Calculated properties

| formula | space group | case | experimental value | functional | remark | result |
|---|---|---|---|---|---|---|
| GaVGe2 | R3m | - | - | DFT (LDA) | - | electronic DOS in a window of about ±0.2 eV centered on the Fermi energy 0.682 states/eV per atom; ⟨vF⟩ 4.461 10⁵ m/s |
| ordered ZrBr2.5Cl1.5 | P1 | (010) in-plane biaxial strain of +2.4%, no out-of-plane cell relaxation | - | PET-OMat-S+D3(BJ) (machine-learned potential) | - | strain energy 3.301 meV/atom; mean biaxial stress (tension positive) 0.651 GPa |
| perovskite-type RbNbO3 | Amm2 | -1.5% isotropic strain within the (001) plane | - | DFT-HSE06 | - | calculated Eg^dir 4.363 eV |
| MgCoAsCl | P3m1 | - | - | SCAN | - | calculated VBM–CBM gap 0.00 eV |
| Ba2CuTeO6 | I4/m | constrained to the Sr2CuTeO6 lattice | - | DFT (LDA) | - | electronic DOS in a window of about ±0.2 eV centered on the Fermi energy 0.202 states/eV per atom; spin polarisation in the vicinity of the Fermi level -17.30 %; largest local magnetic moment (spin contribution) 0.347 Bohr magnetons |
| Nb2SnO6 | P-3m1 | P = 6 GPa | - | GLLB-SC | doubtful | CBM effective mass 2.14 m_0 |
| SbVSe4 | P-6m2 | - | - | PBE+D3(BJ) | - | cell parameter a 3.469 Å; lattice parameter c 12.84 Å; density ρ 6.067 g cm⁻³; mean distance to the closest neighbouring atom 2.653 Å |
| 2H-WS2 | P63/mmc | - | band gap = 1.35 eV (2H) | HSE06@PBE | - | calculated VBM–CBM gap 1.51 eV |
| Ge2N2O | Cc | ε_[010] = -0.5%, uniaxial | - | DFT-PBEsol | - | calculated VBM–CBM gap 2.52 eV |
| gamma-TiCu | P4/nmm | P = 12 GPa | TiCu (P4/nmm) at ambient pressure: melting point = 982 °C | DFT-PBEsol | - | electronic DOS in a window of about ±0.2 eV centered on the Fermi energy 0.557 states/eV per atom; ⟨vF⟩ 4.047 10⁵ m/s; melting point 1393 K |
| Al4B2N3As3 | P3m1 | - | - | rev-vdW-DF2 | - | cell parameter a 2.977 Å; lattice parameter c 21.29 Å; density ρ 4.026 g cm⁻³; mean distance to the closest neighbouring atom 2.015 Å |
| WSiC2 | Pmn21 | +1.5% isotropic strain within the (010) plane | - | DFT-PBEsol | - | electronic DOS in a window of about ±0.2 eV centered on the Fermi energy 0.452 states/eV per atom; strain energy 5.642 meV/atom; mean biaxial stress (tension positive) 5.412 GPa |